Computed values

[DFT-PBEsol] Mn2AlIn3 intermetallic [Fmmm]: mean atomic volume = 19 Å³/atom
[hybrid DFT (HSE06)] Zr2SeS [Imma]: mean atomic volume = 19 Å³/atom
[hybrid DFT (HSE06)] In4Sn4BiSb3 [P-43m]: mean atomic volume = 33 Å³/atom
[rev-vdW-DF2] tungsten phosphide (W2P3) [P-6m2]: mean atomic volume = 16 Å³/atom
[DFT (LDA)] BaCdGa3 intermetallic [F222]: mean atomic volume = 22 Å³/atom
[DFT (r2SCAN)] rubidium bismuth oxide (RbBiO2) [C2/c]: mean atomic volume = 21 Å³/atom
[optB88-vdW] Rh2NiAl3 intermetallic [P4/mmm]: mean atomic volume = 13 Å³/atom
[DFT-PBEsol] SnHf4O9 [C2]: mean atomic volume = 16 Å³/atom
[hybrid DFT (HSE06)] Sc3SiO [Pm-3m]: mean atomic volume = 16 Å³/atom
[BLYP] bismuth selenide (Bi2Se3) [P2_1/m]: mean atomic volume = 37 Å³/atom [measured: Bi2Se3 (R-3m): volume 28.38 Å³/atom (diffraction)]
[BEEF-vdW] HfTiPd4Al2 intermetallic [P-6m2]: mean atomic volume = 17 Å³/atom
[DFT (LDA)] awaruite (Ni3Fe), +2.4% isotropic strain within the (001) plane: mean atomic volume = 10 Å³/atom [measured: unstrained Ni3Fe (Pm-3m): volume 11.14 Å³/atom (diffraction)]
[PET-OMat-S (machine-learned potential)] barium copper oxide (BaCu3O4) [Cmmm]: mean atomic volume = 16 Å³/atom [measured: volume 14.80 Å³/atom (diffraction)]
[hybrid DFT (HSE06)] Li4NBr [R-3m]: mean atomic volume = 13 Å³/atom
[DFT (r2SCAN)] Pb5SeTe4 [C2/m], +2% isotropic strain within the (010) plane: mean atomic volume = 35 Å³/atom
[SevenNet-l3i5 (machine-learned potential)] Fe3Cu intermetallic [P6_3/mmc]: mean atomic volume = 12 Å³/atom
[optB88-vdW] titanium sulfide (Ti2S) [P6_3/mmc]: mean atomic volume = 16 Å³/atom [measured: Ti2S (Pnnm): volume 14.72 Å³/atom (diffraction)]
[DFT (r2SCAN)] ZrWGeSi3 [P4mm]: mean atomic volume = 15 Å³/atom
[DFT-PBEsol] RbK2ReO4 [I-4], +1.6% biaxial strain in the (001) plane: mean atomic volume = 19 Å³/atom
[PBEsol+D3(BJ)] potassium thallium sulfide (KTlS2) [P-6m2]: mean atomic volume = 27 Å³/atom
[PET-OMat-S (machine-learned potential)] LaTi5Al4 intermetallic [P4/mmm]: mean atomic volume = 18 Å³/atom
[PET-OMAD-S (machine-learned potential)] GaB4P4Sb [Imm2]: mean atomic volume = 14 Å³/atom
[DFT (r2SCAN)] Rb2HfCl2I4 [C2/m], uniaxial [100] strain of +0.5%: mean atomic volume = 39 Å³/atom
[PET-OMat-S (machine-learned potential)] Sr3STe2 [I4/mmm]: mean atomic volume = 35 Å³/atom